Benchmark for pyrochlore Dy2Sn2O7

Formation energy. Measurements give -3072 kJ/mol, or -2.894 eV/atom (formation enthalpy, drop solution calorimetry with the oxides' enthalpies). Calculations give -2.868 eV/atom with r²SCAN, -2.671 eV/atom with HSE06 and -2.881 eV/atom with r²SCAN0.